LiAgGa2O4 (P3m1), +1.2% uniaxial strain along [0001] | GGA-PBEsol | average volume per atom: 12 Å^3/atom
monoclinic Si7 Sn9 (Cm) | AM05 | average volume per atom: 28 Å^3/atom
orthorhombic Mo1 O12 W3 (Pmm2), under biaxial strain of -0.75% in the (100) plane | MACE-MPA-0 (machine-learned potential) | average volume per atom: 14 Å^3/atom
trigonal Al2 As1 Sb1 (P3m1), under uniaxial strain of +4.5% in the [1-100] direction | WC | average volume per atom: 27 Å^3/atom
cubic Co1 Hf2 (Fm-3m) | GGA-PBE | average volume per atom: 20 Å^3/atom
trigonal Cd1 Cu5 O6 (P3m1) | MACE-MPA-0 (machine-learned potential) | average volume per atom: 12 Å^3/atom
orthorhombic Cu1 In1 O1 (Cmme) | GGA-PBE | average volume per atom: 19 Å^3/atom
rhombohedral Co1 Fe8 Mn3 (R32), under uniaxial strain of -1.5% in the [1-100] direction | PET-OMat-S (machine-learned potential) | average volume per atom: 10 Å^3/atom
Cd4ZnO5 (R-3m), +0.8% biaxial strain in the (0001) plane | PET-OMAD-S (machine-learned potential) | average volume per atom: 12 Å^3/atom
CdHgSe2 (P-4m2) | PET-OMAD-S (machine-learned potential) | average volume per atom: 28 Å^3/atom
fluorite-type SnO2 | DFT-LDA | average volume per atom: 11 Å^3/atom; vs expt.: SnO2 (P42/mnm): volume 11.91 Å³/atom (diffraction)
tetragonal Ge1 Si11 (P-4m2) | DFT-LDA | average volume per atom: 20 Å^3/atom